Calculated properties

Formula; Space group; Method; Remark; Calculated band gap Eg [eV]; measured
orthorhombic VScLiO₄; Imma; r2SCAN+U; -; 1.09; -
I-WCu₂S₄; -; HSEsol; -; 0.56; optical gap = 2.1 eV (roughly, at an unstated temperature, by diffuse reflectance, on a powder)
Tl4ZrO4; I-4; hybrid DFT (HSE06); -; 2.56; -
rhombohedral InNaS₂; R3̄m; hybrid DFT (HSE06); -; 2.81; band gap = 2.3 eV
BaTa2O6; P-31m; DFT (r2SCAN); -; 4.87; BaTa2O6 (orthorhombic): band gap = 4.1 eV
Gd2MgAu3; P-3m1; DFT-PBE; -; 0.00; -
Cs4Au2(CN)Cl; R3m; hybrid DFT (HSE06); -; 3.88; -
orthorhombic BeSm₂SrO₅; C222₁; hybrid DFT (HSE06); 4f levels left out; 5.29; -
Cu2MgGeSe4; I-4; r2SCAN+rVV10; -; 0.54; -
tetragonal MnCl₂; I4̄2d; r2SCAN+U; -; 4.89; -
monoclinic BeLiBO₃; P2₁; DFT (r2SCAN); -; 8.63; -
orthorhombic YbCsI₃; Pnma; hybrid DFT (HSE06); -; 3.14; -